Simulation summary

- Mn₂WReTa₄ (Pmm2, No. 25): MACE-MPA-0 (machine-learned potential) cell volume per atom 15.7 Å3/atom
- CuBa₂Si₂O₇ (P4̄2₁m, No. 113), oxygen-site sulfur (S(O)) (site 1 of 3), 1 in 28: DFT (PBEsol) theoretical largest Eg near the Fermi energy 2.118 eV, theoretical HOMO-LUMO energy gap ΔEHL 0.247 eV
- Zn₂AgAu₂Ca (P3̄m1, No. 164), zinc-site gallium (Ga(Zn)), 1 in 12: DFT (r2SCAN) electronic DOS in a window of about ±0.4 eV centered on the Fermi energy 0.346 states/eV per atom
- Li2AgMnCl6 (P1): HSE12 theoretical largest Eg near the Fermi energy 2.423 eV, theoretical HOMO-LUMO energy gap ΔEHL 1.108 eV, largest single-site spin moment (m_max) 3.981 Bohr magnetons
- AgAu (Pmma, No. 51), (110) face, 12.2 Å film: r2SCAN+SOC electronic DOS in a window of about ±0.2 eV centered on the Fermi energy 0.279 states/eV per atom
- Ga6NAs4Sb (Cm), neutral Ga interstitial, 36-atom cell: DFT (PBEsol) electronic DOS in a window of about ±0.4 eV centered on the Fermi energy 0.148 states/eV per atom
- Be2Zn3SSe4 (Cm): DFT (PBEsol) (remark: without LO-TO splitting) ω_max(Γ) 536 cm⁻¹
- Nb₃ScYC₄ (Cm, No. 8): DFT (PBEsol) ΔEf -0.64 eV per atom
- Sr5Bi3 (P63/mcm), Ba substituting for Sr (3-fold site), 1 in 20: hybrid DFT (HSE06) substitutional energy -0.03 eV
- AlZn₂La₃ (P4/mmm, No. 123), (110) face, 10.4 Å film: HISS+SOC work function φ 2.99 eV
- AlMo₂ (P3̄m1, No. 164): DFT (LDA) electronic DOS in a window of about ±0.2 eV centered on the Fermi energy 0.520 states/eV per atom, average vF 5.807 10⁵ m/s
- Ag₂RhZr (I4/mmm, No. 139), (100) face, 5.7 Å film: DFT (PBEsol) work function φ 4.48 eV
- Pt₂Sn₃S₁₀ (C2/m, No. 12), 2D sheet, 1 layer: r2SCAN+rVV10 theoretical bandgap 2.00 eV
- CsHS₂O₇ (P1̄, No. 2): DFT (r2SCAN) theoretical bandgap 6.31 eV
- MoSi (P4/nmm, No. 129), neutral hydrogen interstitial (Hᵢ), 32-atom cell: HISS electronic DOS in a window of about ±0.4 eV centered on the Fermi energy 0.264 states/eV per atom
- HfRh6Al5 (Cmmm), (010) surface, 18.9 Å film: DFT (PBEsol) surface formation energy 1.98 J/m^2
- VTaHfC₂ (R3m, No. 160), neutral antisite tantalum on the hafnium sublattice (Ta(Hf)), 35-atom cell: DFT (r2SCAN) electronic DOS in a window of about ±0.4 eV centered on the Fermi energy 0.348 states/eV per atom
- In₂Sb₂Se₃Te₃ (P1, No. 1), 2D sheet, 2 layers: HISS theoretical bandgap 0.00 eV
- Ti2GeSi3 (Pmm2): rev-vdW-DF2 (remark: doubtful: it includes the strain energy of another functional's geometry) ΔEf -0.35 eV per atom
- Ir₂TiScLa (I4̄m2, No. 119), (100) face, 4.3 Å film: vdW-DF work function φ 2.30 eV
- Ga₂Au₃Pd₃ (P6̄2m, No. 189), (101̄0) face, 6.1 Å film: DFT (PBEsol) electronic DOS in a window of about ±0.2 eV centered on the Fermi energy 0.387 states/eV per atom
- Hf4C2SiGe (P-6m2), (11-20) surface, 4.9 Å film: DFT (PBEsol) work function φ 3.38 eV
- CuNi₆Co (P4/mmm, No. 123), nickel-site zinc (Zn(Ni)) (next to 4 Co and 8 Ni), 1 in 24: PBEsol+DMFT maximum long-time d-shell magnetic moment in the paramagnetic phase 1.306 Bohr magnetons, largest instantaneous d-shell magnetic moment 1.747 Bohr magnetons
- CoUAs₂ (P4/nmm, No. 129), neutral nitrogen interstitial (Nᵢ), 32-atom cell: BEEF-vdW electronic DOS in a window of about ±0.4 eV centered on the Fermi energy 1.329 states/eV per atom, spin polarization around the Fermi energy 53.28 %, total spin moment per cell 17.52 Bohr magnetons, largest single-site spin moment (m_max) 1.683 Bohr magnetons
- Sn₂CoZr₆ (P6̄2m, No. 189), zirconium-site sodium (Na(Zr)) (13-fold site), 1 in 18: DFT (PBEsol) electronic DOS in a window of about ±0.4 eV centered on the Fermi energy 0.997 states/eV per atom
- ZrCuGe (I4/mmm), Ga substituting for Ge, 25% Ga: DFT (PBEsol) electronic DOS in a window of about ±0.4 eV centered on the Fermi energy 0.450 states/eV per atom
- ordered SnS₁.₂Se₀.₈ (Cm, No. 8), selenium-site chlorine (Cl(Se)) (site 3 of 4), 1 in 8: HSE06+D3(BJ) theoretical largest Eg near the Fermi energy 1.399 eV, theoretical HOMO-LUMO energy gap ΔEHL 0.000 eV [expt.: undoped SnS1.2Se0.8 (alloy, P-3m1): band gap = 1.71 eV (300 K, piezoreflectance)]
- NbAlO₄ (P2/c, No. 13), neutral aluminum vacancy (V(Al)), 48-atom cell, from the pure elements: DFT (LDA) (remark: doubtful: it includes the strain energy of another functional's geometry) formation enthalpy 13.40 eV
- NiSrF₄ (Cmc2₁, No. 36), (010) face, 14.3 Å film: DFT (r2SCAN) (remark: not the ground state) valence band maximum below the vacuum level 6.20 eV
- Ga₂V₃ (P4/mbm, No. 127): r2SCAN+SOC theoretical bandgap 0.00 eV
- AuKSe (Cmcm, No. 63), (010) face, 12.2 Å film: HSE12s electron affinity 2.23 eV
- full-Heusler SnPd₂Sc, (110) face, 11.5 Å film: DFT (r2SCAN) electronic DOS in a window of about ±0.2 eV centered on the Fermi energy 0.443 states/eV per atom